First-principles data

We ran Stillinger-Weber (force field) on Cd5S2Te3 (I-4m2, no. 119) and found that its average volume per atom is 30.1 Å3/atom.

We ran GGA-PBEsol on KIn2F7 (Cmmm) and found that its average volume per atom is 15.1 Å3/atom. In experiments on KIn2F7 (P21/m), the volume is 14.44 Å³/atom (diffraction).